Simulation summary

With DFT-PBEsol, we obtain for RuPtAl2 (space group #63) a cell volume per atom of 13.5 Å³/atom. With hybrid DFT (HSE06), we obtain for Ni4AgSe8 (space group #216) a cell volume per atom of 20.2 Å³/atom. Calculations on Fe7Co5MnNi (space group P4mm) with DFT-PBEsol yield a cell volume per atom of 10.9 Å³/atom. With DFT-PBEsol, we obtain for CaSnTeO6 (space group P312) (+3% uniaxial strain along [1-100]) a cell volume per atom of 13.6 Å³/atom. With MACE-MPA-0 (machine-learned potential), we obtain for Ba2CoPtN (space group #123) a cell volume per atom of 23.2 Å³/atom. With DFT (r2SCAN), we obtain for hexagonal Ti3Sn (ε_[0001] = -0.75%, uniaxial) a cell volume per atom of 17.8 Å³/atom. Calculations on C4H6N6Se3 (space group #15) with rVV10 yield a cell volume per atom of 12.5 Å³/atom. With PET-OMat-S (machine-learned potential), we obtain for CePt (space group #63) a cell volume per atom of 23.6 Å³/atom. Experiment gives CePt (Cmcm) a volume of 23.78 Å³/atom (diffraction).